First-principles data

Cl incorporated on the Se sublattice (site 2 of 2) in La6IrP2Se3 (P-1) (site fraction 1/9) was studied in r²SCAN, where its DOS near E_F (about ±0.4 eV) equals 0.556 states/eV per atom. Within r²SCAN, the Pt-Ag compound Pt3Ag (R-3m) is found to have a V/N of 16 Å³/atom. When Pt3Ag (Pm-3m) is measured, the volume is 14.83 Å³/atom (diffraction).